Computed values

Crystal & Space group & System & Method & Remark & Result & expt. \\
\hline
Rb2Mg2SbBi & P4mm & Ag substituting for Mg, 1 in 8 & MS2 & - & computed maximum gap around the Fermi energy 0.752 eV; computed energy of the lowest unoccupied state relative to the highest occupied state 0.000 eV & - \\
ordered Mg$_{0.375}$Zn$_{0.625}$O & No. 156 & - & r²SCAN & - & computed maximum gap around the Fermi energy 1.826 eV; computed energy of the lowest unoccupied state relative to the highest occupied state 1.826 eV & - \\
In4GaAs2Sb3 & Cm & - & PBE0 & doubtful & computed maximum gap around the Fermi energy 0.832 eV; computed energy of the lowest unoccupied state relative to the highest occupied state 0.832 eV & - \\
Mg$_{2}$GeSiN$_{4}$ & No. 7 & $\mathrm{S_{N}}$ center (site 1 of 4), doped with 12.5% sulfur & PBEsol & doubtful: the moment doesn't fit the electron count, so bands are partly filled on this k-mesh & computed maximum gap around the Fermi energy 2.543 eV; computed energy of the lowest unoccupied state relative to the highest occupied state 0.000 eV & - \\
thortveitite-type Y$_{2}$Si$_{2}$O$_{7}$ & - & neutral $\mathrm{V_{Si}}$ center, 33-atom supercell & HSE06+D3(BJ)-ATM & - & computed maximum gap around the Fermi energy 2.916 eV; computed energy of the lowest unoccupied state relative to the highest occupied state 2.846 eV; net magnetic moment of the simulation cell (spin only) 4 μ_B; maximum atom-resolved spin moment 0.903 μ_B & - \\
Rb$_{2}$WO$_{4}$ & No. 2 & neutral $\mathrm{V_{O}}$ center (site 2 of 3), 28-atom supercell & HSE06@PBE & - & computed maximum gap around the Fermi energy 3.389 eV; computed energy of the lowest unoccupied state relative to the highest occupied state 3.389 eV & - \\
MnCr$_{2}$O$_{4}$ & No. 109 & - & PBEsol & - & computed maximum gap around the Fermi energy 1.074 eV; computed energy of the lowest unoccupied state relative to the highest occupied state 1.074 eV & MnCr2O4 (Fd-3m): band gap 2.5 eV (single crystal, 10 K, optical conductivity onset from reflectivity) \\
Mg$_{2}$ZnO$_{3}$ & No. 164 & - & B3LYP+D3(BJ) & - & computed maximum gap around the Fermi energy 5.403 eV; computed energy of the lowest unoccupied state relative to the highest occupied state 5.403 eV & - \\